Task: estimate the DFT-HSE06 result for the (100) face of ZrHfSe$_4$ in I$\bar{4}$m2 (7.9 Å film) (remark: doubtful: the cell's symmetry or starting geometry may have kept it from a lower structure).
Answer: theoretical smallest direct gap 1.444 eV

Task: estimate the SCAN result for a (10-10) film of CdTe (about 12 Å thick).
Answer: theoretical smallest direct gap 1.425 eV

Q: What does DFT-PBE give for the (11$\bar{2}$0) face of Ge$_5$SiC$_2$ in P3m1 (7.2 Å film)?
A: The theoretical smallest direct gap is 0.391 eV.

Q: What does DFT (LDA) give for a sheet of alpha-SnSe in Pnma (1 layer)?
A: The theoretical smallest direct gap is 0.945 eV.
As measured, bulk SnSe (orthorhombic layered, Pnma) has a smallest direct gap of 1.06 eV (single crystal, 300 K, spectroscopic ellipsometry).

Q: What does HSE06+D3(BJ) give for the (100) face of SnRb$_2$O$_2$ in P2$_1$2$_1$2$_1$ (11.8 Å film)?
A: The theoretical smallest direct gap is 2.652 eV.

Q: What does HSE06@PBE give for the (100) face of MgNa$_2$Cl$_4$ in Pbam (13.7 Å film)?
A: The theoretical smallest direct gap is 5.252 eV.

Task: estimate the DFT-r2SCAN result for the (100) face of ZnCd$_2$S$_2$Se in I$\bar{4}$m2 (6.1 Å film).
Answer: theoretical smallest direct gap 1.938 eV

Task: estimate the PBE+D3(BJ) result for the (11$\bar{2}$0) face of AlGaInSb$_3$ in P3m1 (6.6 Å film) (remark: doubtful: the gap is so narrow that the bands may be crossed or inverted).
Answer: theoretical smallest direct gap 0.512 eV

Q: What does DFT-PBEsol give for Pb$_3$S$_2$Se in Immm?
A: The theoretical smallest direct gap is 0.164 eV.

Q: What does DFT-HSE06 give for the (11$\bar{2}$0) face of GeSi$_3$ in P3m1 (3.9 Å film, hydrogen-capped)?
A: The theoretical smallest direct gap is 3.969 eV.

Q: What does DFT-HSE06 give for the (010) face of SnZnAg$_2$O$_4$ in C2/m (8.0 Å film) (remark: doubtful: the step to a band edge, which was taken from another method's bands, may not hold here)?
A: The theoretical smallest direct gap is 1.039 eV.

Task: estimate the HSE06+D3(BJ) result for the (110) surface of rock-salt SrTe in Fm-3m (18.7 Å film).
Answer: theoretical smallest direct gap 2.202 eV
When bulk SrTe (Fm-3m) is measured, the smallest direct gap is 3.6 eV (optical spectroscopy).

Task: estimate the DFT-HSE06 result for a sheet of CdI2-type MgBr$_2$ in P$\bar{3}$m1 (1 layer).
Answer: theoretical smallest direct gap 6.061 eV
When bulk MgBr2 (P-3m1) is measured, the band gap is 8.2 eV.

Task: estimate the HSE06@PBE result for Ge$_4$Si in C2/m.
Answer: theoretical smallest direct gap 1.464 eV
Measurements on Si0.2Ge0.8 (hexagonal (lonsdaleite, 2H) random alloy, P63/mmc) find a band gap of 0.57 eV (nanostructure, 4 K, photoluminescence).

Task: estimate the DFT (LDA) result for ZnMgTe$_2$ in R3m.
Answer: theoretical smallest direct gap 1.171 eV

Q: What does DFT-PBEsol give for the (10-10) surface of Ga3PAs2 in P63mc (3.4 Å film)?
A: The theoretical smallest direct gap is 1.762 eV.

Task: estimate the DFT-HSE06 result for the (110) face of rock salt BaS in Fm$\bar{3}$m (11.2 Å film).
Answer: theoretical smallest direct gap 2.507 eV
In the lab, bulk BaS (NaCl type, Fm-3m) shows a smallest direct gap of 3.94 eV (single crystal, 2 K, direct gap at X point).

Q: What does DFT-HSE06 give for the (11-20) surface of BeZn2SSe2 in P3m1 (9.5 Å film)?
A: The theoretical smallest direct gap is 3.441 eV.

Q: What does SCAN give for AlIn$_2$PAs$_2$ in Imm2?
A: The theoretical smallest direct gap is 0.893 eV.

Q: What does HSE06@PBE give for the (110) surface of zinc-blende BeS in F-43m (5.2 Å film)?
A: The theoretical smallest direct gap is 3.653 eV.

Q: What does DFT-PBE give for ZnLiSb in P6$_3$mc?
A: The theoretical smallest direct gap is 0.553 eV.

Task: estimate the PBEsol+D3(BJ) result for Cd$_2$SSe in Pmc2$_1$.
Answer: theoretical smallest direct gap 0.936 eV

Task: estimate the DFT (LDA) result for a sheet of ZrSe$_2$ in P6$_3$/mmc (3 layers) (remark: doubtful: the gap is so narrow that the bands may be crossed or inverted).
Answer: theoretical smallest direct gap 0.751 eV
Measurements on bulk ZrSe2 (P-3m1) find a smallest direct gap of 1.61 eV.

Task: estimate the DFT-PBEsol result for SnO2 in P3221.
Answer: theoretical smallest direct gap 1.820 eV
Measurements on SnO2 (rutile, P42/mnm) find a band gap of 3.8 eV (powder, UV-vis-NIR diffuse reflectance).

Task: estimate the HSE06@PBE result for the (11$\bar{2}$0) face of CsICl$_2$ in R$\bar{3}$m (9.0 Å film).
Answer: theoretical smallest direct gap 3.358 eV

Q: What does HSE06@PBE give for a sheet of WO$_2$ in R3m (4 layers)?
A: The theoretical smallest direct gap is 2.327 eV.

Q: What does DFT-HSE06 give for Sn$_2$SSe in R$\bar{3}$m (remark: doubtful: the k-points may have missed a band edge, or a crossing of bands)?
A: The theoretical smallest direct gap is 0.338 eV.

Task: estimate the HSE06@PBE result for the (001) face of scheelite-type YAsO$_4$ (5.6 Å film).
Answer: theoretical smallest direct gap 5.810 eV

Task: estimate the GLLB-SC result for a sheet of β-GaSe in P63/mmc (2 layers).
Answer: theoretical smallest direct gap 2.572 eV
When bulk GaSe (P63/mmc) is measured, the smallest direct gap is 1.97 eV (powder, diffuse reflectance).

Task: estimate the DFT-HSE06 result for the (001) face of ScLiO$_2$ in P4$_1$2$_1$2 (8.2 Å film).
Answer: theoretical smallest direct gap 4.581 eV

Task: estimate the WC result for wurtzite ZnS in P6$_3$mc.
Answer: theoretical smallest direct gap 2.087 eV
Experiment gives it a band gap of 3.91 eV (2H, 2 K, gap at Gamma).

Task: estimate the LAK result for the (110) face of rock salt SrSe (6.6 Å film).
Answer: theoretical smallest direct gap 1.473 eV
Measurements on bulk SrSe (NaCl type, Fm-3m) find a smallest direct gap of 4.47 eV (single crystal, 2 K, direct gap at X point).